DFT results

- wurtzite ZnSe [P63mc]: DFT-PBEsol bulk modulus 65 GPa; vs measured: ZnSe (F-43m): bulk modulus = 61.8 GPa
- BrCs2IO6 [Cm]: revPBE+D3(BJ) bulk modulus 21 GPa
- Al3As2BSb2 [Pmm2]: PBE+D3 bulk modulus 67 GPa
- GaN [Fm-3m], constrained to the AlN lattice: DFT-r2SCAN bulk modulus 439 GPa; vs measured: GaN (NaCl type, Fm-3m): bulk modulus = 208 GPa (high-pressure phase, equation-of-state fit, high-pressure X-ray diffraction)
- C4Ta3V [Pm-3m], constrained to the Hf3VC4 lattice: DFT-PBEsol (remark: doubtful) bulk modulus 226 GPa
- HfN4Nb2Ta [R-3m]: MACE-MPA-0 (machine-learned potential) bulk modulus 321 GPa
- zinc-blende InP: GFN1-xTB (tight binding) bulk modulus 68 GPa; vs measured: bulk modulus = 72.9 GPa
- CuAu-ordered GaInSb2: DFT-PBEsol bulk modulus 47 GPa
- HfN6Ti5 [P-31m]: MACE-MPA-0 (machine-learned potential) bulk modulus 270 GPa
- Te-I: r²SCAN+D3(BJ)-ATM bulk modulus 21 GPa; vs measured: bulk modulus = 23.3 GPa (298 K)
- AlBi2Ga [R3m]: DFT-PBEsol bulk modulus 43 GPa
- HgPbTe2 [R-3m]: optB88-vdW bulk modulus 40 GPa
- BaO6SrTa2 [P4/mmm]: SevenNet-l3i5 (machine-learned potential) bulk modulus 182 GPa
- tausonite (O3SrTi): DFT (LDA) bulk modulus 201 GPa; vs measured: bulk modulus = 176 GPa
- As3CsHgO6 [R3]: MACE-MPA-0 (machine-learned potential) bulk modulus 23 GPa
- Ag2AlGaS4 [I-4]: DFT-PBEsol bulk modulus 74 GPa
- GePb2Sn [P-4m2]: DFT-r2SCAN bulk modulus 38 GPa
- ThAl2 [P6/mmm]: DFT-PBEsol bulk modulus 92 GPa
- GeO4Zr [Cmmm]: MACE-MPA-0 (machine-learned potential) bulk modulus 196 GPa; vs measured: GeO4Zr (I41/a): bulk modulus = 238 GPa (high-pressure angle-dispersive powder X-ray diffraction)
- Si4TiV [F222]: PET-MAD-S 1.6 (machine-learned potential) bulk modulus 152 GPa
- SiGe5P8 [Cc]: PET-OMat-S+D3(BJ) (machine-learned potential) bulk modulus 48 GPa
- ZrO2 [P42/nmc]: PET-OMat-S+D3(BJ) (machine-learned potential) bulk modulus 180 GPa; vs measured: ZrO2 (P21/c): bulk modulus = 159 GPa (powder, 298 K, synchrotron X-ray diffraction under hydrostatic pressure)
- face-centered cubic Au: DFT-PBE bulk modulus 140 GPa; vs measured: bulk modulus = 165 GPa (typical value)
- AgO3Ta [R-3c]: DFT-PBEsol bulk modulus 197 GPa